Calculated properties

HSE06 run on Mn2CoZn in F-43m (remark: not the ground state) finished: highest spin moment of any atom = 4.117 Bohr magnetons
r²SCAN run on Mg3SnPb2As3Sb3 in Cm, at the lattice parameters of Cd3SnPb2As3Sb3 finished: incompressibility = 35 GPa
r²SCAN run on CaN6 in Fddd, -3.6% equibiaxial strain in (100) (remark: doubtful) finished: direction-averaged hole mass mh (harmonic mean) = 4.018 m_0
LDA run on Mn2FeInN in P4/mmm finished: theoretical band gap Eg = 0.00 eV
MACE-MPA-0 (machine-learned potential) run on CCOC in I4/mmm finished: atomic volume = 16.9 Å3/atom [measured: volume 15.99 Å³/atom (diffraction)]
r²SCAN run on LaZn2GaAl in Imm2, -0.5% equibiaxial strain in (001) finished: unit-cell parameter a = 4.223 Å, unit-cell edge length b = 4.239 Å, c-axis length = 10.90 Å, calculated density = 6.238 g/cm3, ⟨dNN⟩ = 2.665 Å, shortest Al–X distance (X in the first shell) = 2.554 Å
r²SCAN run on SiO2 in Ama2, at 8 GPa (remark: doubtful) finished: direction-averaged hole mass mh (harmonic mean) = 3.354 m_0
GGA-PBEsol run on ZrVS2 in Pmma, at the lattice parameters of ZrTiS2 finished: theoretical band gap Eg = 0.00 eV
PET-OMat-S (machine-learned potential) run on Si8C2SnGe5 in Fmm2, shear strain of +0.75% between the [100] and [010] directions finished: strain energy Es = 0.175 meV atom⁻¹, shear component of the stress tensor = 0.335 GPa
PET-OMat-S (machine-learned potential) run on Lu2Al3P3S3 in Pmm2 finished: formation energy from the elements = -1.06 eV atom⁻¹
MACE-MPA-0 (machine-learned potential) run on NbCo3Al2 in P4/mmm (remark: without LO-TO splitting) finished: highest Γ-point phonon frequency = 346 1/cm
r2SCAN-L run on Y4PAsSb2 in P2/m finished: average DOS within approximately ±0.2 eV of the Fermi level = 0.119 states/eV per atom